Calculations on MgZn5O6 in P3m1 (+2% uniaxial strain along [1-100], other dimensions held) with HSE06@PBE yield a calculated direct gap E_g,dir of 2.742 eV.

Calculations on NbMoRhCo in Pmmm, #47 (at 7.5 gigapascals) with PET-OMat-S (machine-learned potential) yield a mean atomic volume of 14 Å³/atom.

With PET-MAD-S 1.6 (machine-learned potential), we obtain for Mg3Zn3S5Se in P3m1, #156 a bulk modulus B of 63 GPa.

With PBEsol, we obtain for ZrWMo4N6 in P3m1 (+2.4% uniaxial strain along [1-100]) a density of states within about 0.4 eV of the Fermi energy of 0.422 states/eV per atom, a strain energy per atom of 8.132 meV per atom and a tension-positive uniaxial stress of 10.86 GPa.

With HSE06@PBE, we obtain for Na5LiS6 in Amm2, #38 (biaxially strained by -2.25% in the (001) plane, cell otherwise fixed) a calculated direct gap E_g,dir of 2.755 eV.

Calculations on VPtSi in F-43m, #216 with PBEsol (remark: without LO-TO splitting) yield an ω_max(Γ) of 291 1/cm.

Calculations on a two-dimensional structure of TaVNb2S8 (ε_biax = +1.2% in plane) with CHGNet 0.3.0 (machine-learned potential) yield a strain energy per atom of 1.616 meV per atom and a mean in-plane stress (σ_xx + σ_yy)/2 (negative in compression) of 0.640 N/m.

Calculations on CaCu5-type YCo5 ((0001)-plane biaxial strain: +2.25%) with PBEsol yield a calculated band-gap energy of 0.0 eV.

When LiIn (Fd-3m) is measured, the volume is 19.53 Å³/atom (diffraction). With r2SCAN, we obtain for LiIn in Fd-3m, #227 a mean atomic volume of 20 Å³/atom.

Calculations on Ti3Sn in Fm-3m with PBE yield a lowest optical-branch frequency at the BZ center (negative for an imaginary mode) of 152.6 1/cm.

Calculations on Sc3In2N5 in R-3m, #166 ((0001)-plane biaxial strain: -1.6%) with PBEsol yield a strain energy per atom of 9.058 meV per atom and an average in-plane stress (tensile positive) of -7.674 GPa.

As measured, unstrained AlAs (zincblende, F-43m) has a smallest direct gap of 3.14 eV (300 K, transmission). With HSE06@PBE, we obtain for wurtzite AlAs ((10-10)-plane biaxial strain: +3.6%) a calculated direct gap E_g,dir of 1.990 eV.

Calculations on AlInGa6As8 in I-42m, #121 with PET-OMat-S (machine-learned potential) yield a mean atomic volume of 24 Å³/atom.

With HSE06@PBE, we obtain for InAl2GaO6 in Cm a calculated direct gap E_g,dir of 4.436 eV.

With PBEsol, we obtain for Sc6InN7 in R-3m, #166 (at 2 gigapascals) a mean atomic volume of 11 Å³/atom.

Calculations on AlB3N3P in Imm2 (at 4.5 GPa) with r2SCAN yield a calculated direct gap E_g,dir of 2.382 eV.

With MACE-MPA-0 (machine-learned potential), we obtain for Sc2Hf3C4O in R3m, #160 a lowest optical-branch frequency at the BZ center (negative for an imaginary mode) of 67.61 1/cm.

Calculations on MnI2 in C2/m, #12 (-1.6% uniaxial deformation along [010]) with LDA yield a mean atomic volume of 31 Å³/atom.

Calculations on WMoCoB2 in Cmmm, #65 with SevenNet-l3i5 (machine-learned potential) yield a bulk modulus B of 338 GPa.

With PBEsol, we obtain for MgZn4O5 in R-3m, #166 (remark: doubtful) a hole eff. mass (directional harmonic avg.) of 1.073 m0.

Calculations on ZrTeO4 in Cmmm, #65 with SevenNet-l3i5 (machine-learned potential) yield a bulk modulus B of 155 GPa.

Calculations on GaTa in Cmmm, #65 with PBE yield a ρ of 12.42 g/cm3, an average nearest-neighbour interatomic distance of 2.775 Å, a unit-cell parameter a of 3.592 Å, a b-axis lattice constant of 4.410 Å, a unit cell dimension c of 4.232 Å and a mean distance d_avg of the 12 nearest atoms from the Ga site of 2.892 Å.

With MACE-MPA-0 (machine-learned potential), we obtain for Co3PdCu2 in P3m1, #156 a mean atomic volume of 12 Å³/atom.

Calculations on NaLiBr2 in P4/mmm, #123 with PBEsol yield a Hill-averaged shear modulus G_H of 14.63 GPa, a modulus of elasticity (Hill average) of 36.71 GPa, a single-crystal elastic constant C11 of 43.39 GPa, a single-crystal elastic constant C12 of 18.53 GPa and a single-crystal elastic constant C13 of 12.51 GPa.